## Ag4CdSi2S7 (Cc)
r²SCAN results
mass density: 4.49 g/cm^3
energy above the convex hull of competing phases: 5 meV per atom
atomisation energy per atom: 3.57 eV/atom

## ZnH₂C₄O₄ (C2/c), Co_C
the study of a defect (r²SCAN, along one configuration coordinate) results
full width at half maximum of the defect emission at 300 K: 0.67 eV
defect Huang-Rhys factor S: 6.1

## Hf₄NO (P2₁/c)
r²SCAN+rVV10 results
mass density: 13.61 g/cm^3
energy above the convex hull of competing phases: 28 meV per atom
atomisation energy per atom: 7.40 eV/atom
DOS at the Fermi level: 0.43 per eV per atom

## Ba₄O₁₆PtSn₁₁ (Pm)
HSE06 results
calculated bandgap: 1.4 eV

## Ca5Ga6O14 (Cmc21), interstitial F
the study of a defect (r²SCAN, against HSE06's band edges, with one trapped carrier's self-interaction removed) results
ΔE_f of the defect at midgap under optimal growth conditions for its formation: 1.16 eV
formation energy of the interstitial with the Fermi level at midgap, referenced to the pure element: -2.54 eV

## Cl₆IrNi (C2)
r²SCAN+rVV10 results
highest magnetic moment on any atom: 1.50 μB
saturation magnetization: 0.07 T
min(E_non-FM) − E_FM: 8 meV per magnetic atom

## Ba₁₆Ge₁₆NiSi₁₅ (R3)
r²SCAN results
mass density: 5.02 g/cm^3
energy above the convex hull of competing phases: 63 meV per atom
atomisation energy per atom: 4.02 eV/atom
DOS at the Fermi level: 0.22 per eV per atom

## MnO₈W₂Y (P1̄)
r²SCAN+U results
calculated bandgap: 1.0 eV

## Ga5As3Te3 (Cm), (13-1) surface
r²SCAN results
remark: may be polar
surface energy per unit area: 0.6 J m-2

## LaPd₃Pt₂ (P6/mmm), (213̄0) face
r²SCAN results
vacuum work function: 4.0 eV

## trizinc diantimonide (P4₂/nmc), (101) face
r²SCAN+rVV10 results
surface energy per unit area: 0.4 J m-2

## Fe₁₄GeV (Pm3̄m), (100) face, slab: large
RPBE results
E_ad of C using RPBE: 0.87 eV
E_ad of O using RPBE: -1.14 eV
RPBE adsorption energy of C relative to that of O: 2.01 eV

## Ru₅V₄Zn (R3̄m), (0001) face
r²SCAN results
surface energy per unit area: 2.4 J m-2

## Ca₃Cu₄ (Cmcm), (011) face
r²SCAN results
surface energy per unit area: 0.8 J m-2

## Ag₂MgSe₄Si (I4̄2m)
HSE06 results
p-type Fermi surface complexity factor calculated with the HSE06 hybrid functional: 2.6
hole mass m_h along the lowest-mass direction with the HSE06 hybrid functional: 0.77 m_e
HSE06 hole effective mass along the heaviest direction: 3.14 m_e
smallest HSE06-calculated vertical energy distance from the hole band to the next band near the VB edge: 0.10 eV
assured N_v*K* for holes (HSE06): 0.7
assured hole density-of-states effective mass (HSE06): 0.86 m_e

## C₅TaZr₄ (I4/mmm)
r²SCAN results
mass density: 7.97 g/cm^3
energy above the convex hull of competing phases: 24 meV per atom
atomisation energy per atom: 7.83 eV/atom
DOS at the Fermi level: 0.20 per eV per atom

## Ti4N (Pmna)
r²SCAN results
incompressibility: 147 GPa

## NbRu2Be (Fm-3m), (221) surface
r²SCAN results
surface energy per unit area: 2.8 J m-2

## lithium metagermanate (Cmc2₁)
HSE06 results
calculated bandgap: 5.7 eV
observed: optical gap 6.0 eV

## sodium bismuth sulfide (R3̄m)
r²SCAN results
volume per atom: 24 Å³ per atom

## CaPdF6 (R-3)
r²SCAN results
enthalpy of formation: -2.5 eV/atom

## wurtzite-derived zinc antimony nitride (Cmc2₁), neutral Va_Zn
r²SCAN results
change in total supercell magnetisation on introducing a vacancy: 0.00 μB

## CaNb₂O₄ (Pbcm), (010) face
r²SCAN+rVV10 results
electron affinity E_ea calculated with a semilocal XC functional: 0.58 eV
depth of the valence band maximum below the vacuum level in semilocal DFT: 2.08 eV

## Bi₅CdLi₆ (P2/m)
r²SCAN+rVV10 results
elongation of the equilibrium crystal shape: 1.1
flatness of the equilibrium crystal habit: 1.039
fractional area of the dominant set of symmetry-equivalent faces on the Wulff polyhedron: 30 %
average surface energy γ_avg of the Wulff particle: 0.47 J m-2
formation energy at a particle size of 5 nm: -0.300 eV/atom
ECS sphericity: 0.92

## CaO₃Tc (Pnma)
r²SCAN results
net spin moment: 0.0 μ_B/atom

## Zn2InSbO6 (R3)
an optimally tuned hybrid with spin-orbit coupling results
calculated bandgap: 3.7 eV

## Au₃Cd₅Sr₂ (Cmc2₁)
r²SCAN results
incompressibility: 57 GPa

## half-Heusler BiCePt
r²SCAN results
volume per atom: 27 Å³ per atom

## Hg4Se3S (P-4m2)
r²SCAN results
volume per atom: 29 Å³ per atom

## Bi3SbSe6 (Cm)
r²SCAN+rVV10 results
enthalpy of formation: -0.4 eV/atom

## HfCr2 (Fd-3m)
PBEsol results
rigidity modulus: 72 GPa
Young's modulus (Y): 193 GPa

## tetragonal silver indium sulfide, (211) face
r²SCAN+rVV10 results
surface energy per unit area: 0.7 J m-2